According to DFT-PBEsol, CoFePt2Ni4 [Pmmm, orthorhombic] (remark: doubtful: it includes the strain energy of another functional's geometry) has a heat of formation of -0.09 eV atom⁻¹.
According to rev-vdW-DF2, TiMo3Se4Te4 [Pm, monoclinic] has a heat of formation of -0.51 eV atom⁻¹.
At the PET-OMat-S (machine-learned potential) level, W3MoGe2Si6 [C2/m] shows a heat of formation of -0.25 eV atom⁻¹.
According to DFT-PBEsol, In2CuSn [C2/m, monoclinic] has a heat of formation of 0.09 eV atom⁻¹.
At the PBE+U level, NaCr3Al4O12 [R-3, rhombohedral] shows a heat of formation of -2.60 eV atom⁻¹.
At the DFT (r2SCAN) level, rutile-type WO2 shows a heat of formation of -2.02 eV atom⁻¹. Experiment gives WO2 (P21/c) a formation enthalpy of -589.9 kJ/mol.
At the DFT-PBEsol level, Ta2Se5 [Pmmn, orthorhombic] shows a heat of formation of -0.37 eV atom⁻¹.
At the DFT-PBE level, InGaAl2O6 [R3] (remark: doubtful: it includes the strain energy of another functional's geometry) shows a heat of formation of -2.26 eV atom⁻¹.
According to optB88-vdW, Au2PbSb2 [Cmcm, orthorhombic] has a heat of formation of 0.24 eV atom⁻¹.
According to DFT-PBE, a 2D form of MoSeTe has a heat of formation of -0.45 eV atom⁻¹.
According to PET-OMat-S (machine-learned potential), Fe2AsCl [P-6m2] has a heat of formation of -0.03 eV atom⁻¹.
At the MACE-MPA-0 (machine-learned potential) level, Sn3Ge3Si4 [Imm2, orthorhombic] shows a heat of formation of 0.10 eV atom⁻¹.
According to DFT-PBE, Zn3S2Se [P3m1, trigonal] has a heat of formation of -0.79 eV atom⁻¹.
At the DFT-PBE level, Ba2MgB6O12 [R-3, rhombohedral] shows a heat of formation of -2.66 eV atom⁻¹.
At the PET-OMat-S (machine-learned potential) level, K2LiFeH6 [P4/mmm] shows a heat of formation of -0.03 eV atom⁻¹.
At the DFT-PBEsol level, SrCaPt3O8 [R3m] (remark: doubtful: it includes the strain energy of another functional's geometry) shows a heat of formation of -1.45 eV atom⁻¹.
At the rev-vdW-DF2 level, WTiMo2S8 [Pm, monoclinic] shows a heat of formation of -1.03 eV atom⁻¹.
At the DFT-PBE level, Li3PTe4 [I-42m, tetragonal] shows a heat of formation of -0.48 eV atom⁻¹.
At the DFT (r2SCAN) level, Ag12Sn3Sb [Pmm2, orthorhombic] shows a heat of formation of 0.02 eV atom⁻¹.
At the DFT (LDA) level, a 2D form of SnPt2Te6 (remark: doubtful: it includes the strain energy of another functional's geometry) shows a heat of formation of -0.15 eV atom⁻¹.
At the DFT-PBEsol level, BaSnZr2O6 [P4/mmm, tetragonal] shows a heat of formation of -2.90 eV atom⁻¹.
According to DFT-PBE, AgAsSe2 [P4/mmm, tetragonal] has a heat of formation of -0.01 eV atom⁻¹. Measurements on AgAsSe2 (phase not stated) find a formation enthalpy of -54.4 kJ/mol (298 K, EMF).
According to DFT-PBE, NbZrTi2O8 [Imm2, orthorhombic] has a heat of formation of -2.98 eV atom⁻¹.
According to PET-OMat-S (machine-learned potential), Pt3Zn3Sn2 [Pmm2, orthorhombic] has a heat of formation of -0.30 eV atom⁻¹.